DFT results

DFT-r2SCAN run on Li2CrZr2S6 [C2/m] finished: principal EFG component V_zz at the Li site = -0.03 ×10²¹ V/m², principal EFG component V_zz at the Cr site = -2.34 ×10²¹ V/m², η of the EFG at Cr = 0.44, abs(C_Q) for Cr = 8.50 MHz, highest zero-field quadrupole resonance frequency of the Cr nuclei = 4.38 MHz, principal EFG component V_zz at the Zr site = 1.28 ×10²¹ V/m²
DFT-r2SCAN run on Zr3Fe4Ge2 [P-62m] finished: Zr 4d PDOS per atom integrated over occupied states = 3.2, Zr 4d-band center vs. E_F (occupied states) = -2.24 eV, Fe 3d PDOS per atom integrated over occupied states = 6.7, Fe 3d-band center vs. E_F (occupied states) = -2.45 eV, Ge 4s PDOS per atom integrated over occupied states = 1.3, Ge 4s-band center vs. E_F (occupied states) = -9.23 eV
r2SCAN+rVV10 run on SbTe2 [P-3m1] finished: absorption cross section per particle volume (C_abs/V) for a small sphere immersed in water, 400 to 700 nm = 6.9 μm²/μm³, absorption cross section per particle volume (C_abs/V) for a small sphere immersed in water, 700 to 1350 nm = 9.1 μm²/μm³
DFT-r2SCAN run on Zr2Zn2InAl [P-6m2] finished: formation energy = -0.42 eV/atom
r2SCAN+rVV10 run on C10H18Cu3N4O16P4 [P-1] finished: rate of change of the band gap with pressure = -47.2 meV/GPa, calculated band-gap deformation potential dE_g/d ln V = 1.81 eV, calculated volume deformation potential of the minimum direct band gap = 0.10 eV, d(log moment)/d(log volume) = 0.02, bulk modulus = 38.3 GPa
DFT-r2SCAN run on RhGaAl4 [I41/amd] finished: mean Bader effective charge Q_B of Rh = -4.14 e, mean Bader effective charge Q_B of Ga = -2.41 e, mean Bader effective charge Q_B of Al = 1.64 e
r2SCAN+U run on Ba3MgW2O9 [C2] finished: site-averaged W spin moment (incl. induced contributions) = 1 Bohr magnetons
DFT-r2SCAN run on InSn [P4/mmm] finished: interband ε_2 at 3 eV = 5.9, interband ε_2 at 5 eV = 1.3
DFT-r2SCAN run on Ti4CoCu [P4/mmm] finished: unscreened Drude ħω_p = 3.56 eV, smallest principal value of unscreened ħω_p = 2.53 eV, lowest plasmon frequency = 16.17 eV, solar absorptance α_s (opaque) = 40 %, daylight transmission at 10 nm thickness = 17 %, width of the energy range where the principal components of Re ε differ in sign = 0.00 eV
DFT-r2SCAN run on monoclinic Cu6Sn5 finished: interband ε_2 at 0.5 eV = 132, interband ε_2 at 0.75 eV = 71, interband ε_2 at 1 eV = 44, interband ε_2 at 1.25 eV = 40, interband ε_2 at 1.5 eV = 40, interband ε_2 at 2 eV = 24
DFT-HSE06 run on LiInWF6 [C2/c] finished: max abs(m) in W atomic spheres = 0.92 Bohr magnetons
r2SCAN+SOC run on CsH3F4 [R-3c] finished: r2SCAN band gap with spin-orbit coupling = 8.16 eV
DFT-r2SCAN run on Pr3OsO7 [Cmcm] finished: ratio of bulk modulus to shear modulus = 1.90, longitudinal elastic wave velocity (v_l) = 5.51 km/s, transverse sound velocity = 3.06 km/s, average sound velocity = 3.41 km/s, θ_D = 418 K, theoretical minimum κ_L = 1.1 W/(m K)
DFT-r2SCAN run on Ca3ScPd4 [P4/mmm] finished: Sc 3d PDOS per atom integrated over occupied states = 1.7, Sc 3d-band center vs. E_F (occupied states) = -2.45 eV, Pd 4d PDOS per atom integrated over occupied states = 9.6, Pd 4d-band center vs. E_F (occupied states) = -2.99 eV
DFT-r2SCAN run on YTa3O9 [P21/m] finished: volume = 12.4 Å³/atom
DFT-r2SCAN run on TiGeO4 [P21/c] finished: elastic stiffness constant C11 = 399 GPa, elastic stiffness constant C12 = 193 GPa, elastic stiffness constant C13 = 157 GPa, elastic stiffness constant C22 = 320 GPa, elastic stiffness constant C23 = 178 GPa, elastic stiffness constant C33 = 461 GPa
DFT-r2SCAN run on Pt7In3 [C2/m] finished: bare plasma frequency ω_pl = 3.61 eV, Fermi-surface rms average of v_F = 4.03 ×10⁵ m/s, ρλ = 17.2 ×10⁻¹⁶ Ω m², minimum unscreened plasma frequency = 2.88 eV, ħω_p (max) = 4.38 eV, ρ × λ (best axis) = 13.7 ×10⁻¹⁶ Ω m²
DFT-r2SCAN run on Nb2V3B6 [Cmmm] finished: DOS(E_F) = 0.35 per eV per atom
DFT-r2SCAN run on La2Pd3AuSn2 [P3m1] finished: reflectance dip wavelength = 460 nm, reflectance at the dip minimum = 35 %
DFT-r2SCAN run on Sr5(AsO4)3Cl apatite finished: volume = 15.7 Å³/atom [experiment: volume = 15.61 Å³/atom (298 K, diffraction)]
DFT-r2SCAN run on Sr3Mg2In3 [Cmcm] finished: Re(ε) at 633 nm = -8.9, dielectric loss factor ε″ at 633 nm wavelength = 18
DFT-r2SCAN run on MgBe2As2 [P-3m1] finished: As 4s PDOS per atom integrated over occupied states = 1.4, occupied As 4s band centre relative to the VBM = -11.43 eV, As 4p PDOS per atom integrated over occupied states = 4.1, occupied As 4p band centre relative to the VBM = -3.48 eV
DFT-r2SCAN run on Pd8InAl2 [C2/m] finished: principal EFG component V_zz at the In site = -7.89 ×10²¹ V/m², η of the EFG at In = 0.26, abs(C_Q) for In = 147 MHz, highest zero-field quadrupole resonance frequency of the In nuclei = 24.4 MHz, principal EFG component V_zz at the Al site = -1.00 ×10²¹ V/m², η of the EFG at Al = 0.96
DFT-r2SCAN run on TiCr6Mn2 [C2/m] finished: Ti 3d PDOS per atom integrated over occupied states = 3.0, Ti 3d-band center vs. E_F (occupied states) = -1.68 eV, Cr 3d PDOS per atom integrated over occupied states = 5.1, Cr 3d-band center vs. E_F (occupied states) = -2.57 eV, Mn 3d PDOS per atom integrated over occupied states = 5.7, Mn 3d-band center vs. E_F (occupied states) = -3.06 eV